{"formula": "Ag₃Au", "sg": "No. 12", "case": "(010)-oriented surface, 7.2 Å film", "xc": "HSE06", "D(E) averaged from about 0.2 eV below to about 0.2 eV above EF [states/eV per atom]": 0.232}
{"formula": "AuS₂Tl", "sg": "No. 127", "case": "substitutional Ni on the Au site (Ni_Au), 1 in 8", "xc": "PBEsol", "substitutional energy [eV]": -0.39}
{"formula": "Cr₆Nb₂Sn", "sg": "No. 71", "xc": "r2SCAN", "volume [Å3/atom]": 13.8}
{"formula": "Ca₄O₅Zn", "sg": "No. 79", "case": "(100)-oriented surface, 11.0 Å film", "xc": "PBEsol", "surface energy γ [J/m2]": 0.95}
{"formula": "ordered Ge₀.₃₇₅Sn₀.₁₂₅Si₀.₅", "sg": "No. 8", "xc": "SevenNet-l3i5 (machine-learned potential)", "mixing enthalpy with respect to I4̄2m Ge₃Si₅ and I4̄2m Ge₃Sn₅ [meV per atom]": 19.40}
{"formula": "Br₆LiNaSn₂", "sg": "No. 146", "case": "neutral Br vacancy (V_Br) (site 2 of 2), 30-atom cell", "xc": "r2SCAN", "M_tot per cell [μ_B]": 1, "maximum local spin moment [μ_B]": 0.271}
{"formula": "GeHgSb₂", "sg": "No. 122", "case": "(110)-oriented surface, 4.5 Å film", "xc": "MACE-MPA-0 (machine-learned potential)", "surface energy γ [J/m2]": 0.24}
{"formula": "RhTi₇", "sg": "No. 71", "case": "(100)-oriented surface, 7.7 Å film", "xc": "r2SCAN", "surface energy γ [J/m2]": 2.10}
{"formula": "GeSeTe", "sg": "No. 156", "case": "sheet, 4 layers", "xc": "rev-vdW-DF2", "D(E) averaged from about 0.2 eV below to about 0.2 eV above EF [states/eV per atom]": 0.714}
{"formula": "Al₂Pd₅Pu", "sg": "No. 12", "xc": "r2SCAN", "D(E) averaged from about 0.4 eV below to about 0.4 eV above EF [states/eV per atom]": 0.463, "maximum local spin moment [μ_B]": 4.919}
{"formula": "Ag2SO3", "sg": "P21/c", "observed": "volume 14.69 Å³/atom (diffraction)", "xc": "HSE06", "volume [Å3/atom]": 15.3}
{"formula": "LaPdSi", "sg": "No. 198", "xc": "PBEsol", "formation energy [eV per atom]": -0.92}
{"formula": "Hf₄Se₁₀Ta", "sg": "No. 164", "case": "neutral Se vacancy (V_Se) (site 2 of 5), 45-atom cell, from the pure elements", "xc": "rVV10", "ΔEf [eV]": 3.52}
{"formula": "magnesium monosulfide", "sg": "No. 59", "case": "neutral Mg vacancy (V_Mg) (site 2 of 2), 72-atom cell", "xc": "PBEsol", "M_tot per cell [μ_B]": 2, "maximum local spin moment [μ_B]": 0.367}
{"formula": "Ag₂I₆Rh", "sg": "No. 148", "xc": "r2SCAN+D3(BJ)", "D(E) averaged from about 0.4 eV below to about 0.4 eV above EF [states/eV per atom]": 0.769}
{"formula": "AgBaInP₂", "sg": "No. 12", "case": "(100)-oriented surface, 12.9 Å film", "xc": "HSE12", "computed band-gap energy [eV]": 1.05}
{"formula": "Ag₂AuIn", "sg": "No. 119", "xc": "HSE06", "remark": "doubtful: it includes the strain energy of another functional's geometry", "formation energy [eV per atom]": -0.13}
{"formula": "Br₅CsSn₂", "sg": "No. 69", "xc": "r2SCAN", "lattice parameter a [Å]": 12.13, "b [Å]": 12.13, "unit-cell parameter c [Å]": 15.65}
{"formula": "CrRh₅V₂", "sg": "No. 38", "xc": "PBEsol", "remark": "not the ground state", "ν_VRH": 0.280, "speed of sound (longitudinal, polycrystalline) [km/s]": 6.395, "transverse wave speed cT in a polycrystalline solid [km/s]": 3.534, "Debye temperature ΘD from the average sound velocity [K]": 497.5}
{"formula": "GdVO4", "sg": "I41/amd", "case": "Se substituting for O, 1 in 24", "xc": "r2SCAN", "M_tot per cell [μ_B]": 42, "maximum local spin moment [μ_B]": 6.939}
{"formula": "Al₃AuLa₂Pd₄", "sg": "No. 115", "case": "neutral Al-on-La antisite defect (Al_La), 40-atom cell", "xc": "HSE06", "D(E) averaged from about 0.4 eV below to about 0.4 eV above EF [states/eV per atom]": 0.476}
{"formula": "Pt₇Sc", "sg": "No. 225", "case": "neutral O interstitial (Oᵢ), 32-atom cell, Pt-rich", "xc": "r2SCAN+D3(BJ)", "ΔEf [eV]": 0.89}
{"formula": "NiRh₃Ta₂", "sg": "No. 5", "xc": "RPA@r2SCAN", "remark": "doubtful: it includes the strain energy of another functional's geometry", "formation energy [eV per atom]": -0.40}
{"formula": "Al₅Co₄Pd", "sg": "No. 123", "case": "(110)-oriented surface, 4.0 Å film", "xc": "HISS", "remark": "doubtful: it includes the strain energy of another functional's geometry", "surface energy γ [J/m2]": 2.44}
{"formula": "TeSO4", "sg": "Ima2", "xc": "r2SCAN", "CBM effective mass [m_e]": 0.64}
{"formula": "MoSe₆V₂", "sg": "No. 2", "case": "substitutional W on the Mo site (W_Mo), 1 in 4", "xc": "r2SCAN+SOC", "D(E) averaged from about 0.4 eV below to about 0.4 eV above EF [states/eV per atom]": 0.404}
{"formula": "Ga₃InSe₃Te", "sg": "No. 8", "case": "sheet, 2 layers", "xc": "rVV10", "CBM effective mass [m_e]": 0.12}
{"formula": "ordered PbS₀.₅Se₀.₅", "sg": "No. 47", "case": "substitutional Br on the S site (Br_S) (site 1 of 2), 1 in 6", "observed": "undoped PbS0.5Se0.5 (alloy, Fm-3m): band gap 0.33 eV (300 K)", "xc": "r2SCAN", "remark": "doubtful: the cells may differ in a second way, such as a distortion that only some of them made, so their differences needn't come from the stated change", "computed widest DOS gap near the Fermi level EF [eV]": 0.484}
{"formula": "Ag₄Sn", "sg": "No. 87", "xc": "PBEsol", "D(E) averaged from about 0.4 eV below to about 0.4 eV above EF [states/eV per atom]": 0.283, "GH [GPa]": 26.13, "isotropic Young's modulus in the Voigt–Reuss–Hill (VRH) scheme [GPa]": 72.40, "elastic stiffness coefficient c11 [GPa]": 133.1, "elastic stiffness coefficient c12 [GPa]": 88.58, "elastic stiffness coefficient c13 [GPa]": 94.75}
{"formula": "Hg₁₉Rb₅", "sg": "No. 87", "case": "neutral Rb vacancy (V_Rb) (17-fold site), 24-atom cell, Rb-rich", "xc": "PET-OMat-S (machine-learned potential)", "ΔEf [eV]": 1.13}
{"formula": "Ag₂AlTe₃", "sg": "No. 9", "xc": "PBEsol", "D(E) averaged from about 0.4 eV below to about 0.4 eV above EF [states/eV per atom]": 0.456}
{"formula": "As₃Se₂", "sg": "No. 166", "xc": "r2SCAN+D3(BJ)", "lattice parameter a [Å]": 3.657, "unit-cell parameter c [Å]": 29.05}